Crystal	Space group	System	Theory	Remark	Result	observed
(0 1 0) CdMgSeTe surface	Cc	thickness t = 4.4 Å	hybrid DFT (HSE06)	-	electron affinity 3.07 eV	-
ZrTiTe$_{4}$ (zirconium titanium telluride)	P2/m	Sn$_{\mathrm{Te}}$ (next to 1 Ti and 2 Zr), substitution level 1/16	HISS	-	density of states within about 0.4 eV of the Fermi level 0.341 states/eV per atom	-
Cu$_{2}$SnCl$_{6}$ (copper tin chloride)	R3	atomically thin sheet, 4-layer stack	r2SCAN+rVV10	doubtful	electron affinity 4.86 eV	-
Sr-Au-In compound Sr$_{2}$AuIn$_{3}$	Cm	-	DFT-PBEsol	-	volume 27.2 Å³/atom	-
(1 1 0) NSeTi$_{3}$ surface	Cmcm	thickness t = 6.1 Å	DFT (r2SCAN)	-	work function 3.59 eV	-
GaAl6P4As3	R3m	neutral As vacancy (site 2 of 3), 42-atom cell	DFT (r2SCAN)	-	largest spin moment on one atom 0.113 μB	-
Ir-Co compound Ir$_{2}$Co$_{3}$	I4/mmm	(1 1 0) surface, thickness t = 7.5 Å	DFT-PBEsol	-	surface energy 3.05 J/m2	-
Bi$_{2}$Fe$_{4}$O$_{8}$S	Pm	closely spaced dopants	DFT-PBEsol	not the ground state	interaction energy of the pair (negative for attraction) -0.968 eV	-
MgCd$_{5}$Te$_{6}$ (magnesium cadmium telluride)	P2	Mg$_{\mathrm{i}}^{0}$, supercell size: 24 atoms	DFT (LDA)	doubtful	net spin moment of the cell 0.000 μB	-
Zr$_{2}$NiS$_{4}$ (zirconium nickel sulfide)	Cm	(0 1 0) surface, thickness t = 7.3 Å	DFT-PBEsol	-	calculated smallest direct gap 0.467 eV	-
Pt$_{4}$SSe$_{5}$Te$_{2}$	Pm	V$_{\mathrm{Te}}^{0}$ (site 2 of 2), relative to the pure elements, supercell of 24 atoms	optB88-vdW	doubtful: it includes the strain energy of another functional's geometry	formation energy 1.90 eV	-
1T-CrTe2	P-3m1	-	DFT (LDA)	-	net magnetic moment 0.79 μB/atom	saturation moment per atom 0.5667 μB
Cd$_{2}$SnBr$_{6}$ (cadmium tin bromide)	C2/m	Al$_{\mathrm{Cd}}$, substitution level 1/8	rVV10	doubtful: the cell may not be fully relaxed	substitution energy 0.90 eV	-
AlInS$_{2}$Se	Cmc2$_{1}$	-	GW (G0W0@PBE)	-	calculated band gap 2.76 eV	-
SnO (tin oxide)	Pca2$_{1}$	atomically thin sheet, 2-layer stack	r2SCAN+SOC	-	mean electron effective mass 0.55 m_e	-
WTi$_{3}$Mo$_{2}$C$_{6}$ (tungsten titanium molybdenum carbide)	C2/m	(1 0 0) surface, thickness t = 4.6 Å	vdW-DF3-opt2	-	density of states within about 0.2 eV of the Fermi level 0.611 states/eV per atom	-
GeLi$_{2}$S$_{4}$Sn	Cm	-	DFT (r2SCAN)	-	lattice constant a 8.332 Å; lattice constant b 9.195 Å; lattice constant c 5.953 Å	-
Bi$_{2}$Sb$_{2}$SeTe$_{5}$	P2/m	-	r2SCAN+D3(BJ)	-	formation energy -0.23 eV/atom	-
C$_{5}$MoSi$_{2}$Ta$_{2}$	P3m1	B$_{\mathrm{Si}}$ (site 1 of 2), substitution level 1/8	DFT-PBEsol	-	substitution energy 1.91 eV	-
Ca$_{2}$YCu$_{4}$Ge$_{4}$ (calcium yttrium copper germanide)	C2/m	Sr$_{\mathrm{Ca}}$, substitution level 1/6	HSE12s	-	density of states within about 0.4 eV of the Fermi level 0.357 states/eV per atom	-
BaZnSe$_{2}$ (barium zinc selenide)	P4$_{2}$/m	-	DFT-PBEsol	-	formation energy -1.27 eV/atom	-
CdSnO3	R3c	(11-20) surface, 5.5 Å film	r2SCAN+D3(BJ)-ATM	-	ionization energy 6.32 eV	-
MgAgCl$_{3}$ (magnesium silver chloride)	P2$_{1}$/m	-	DFT-PBEsol	-	volume 23.2 Å³/atom	-
KNaCd₂Sb₂ (potassium sodium cadmium antimonide)	#164	(112̄0) surface plane, 9.6 Å thick layer	OFR2	doubtful: it includes the strain energy of another functional's geometry	surface energy 0.33 J/m2	-